Computed values

1. Nb2S8TiV in Cm, +3% (001) biaxial strain: PET-OMat-S (machine-learned potential) V/N 22.7 Å³ per atom
2. Cs2SnI6 in Fm-3m, +1% uniaxial strain along [001]: PET-OMAD-S+D3(BJ) (machine-learned potential) V/N 39.2 Å³ per atom [experiment: unstrained Cs2SnI6 (Fm-3m): volume = 43.67 Å³/atom (293 K, diffraction)]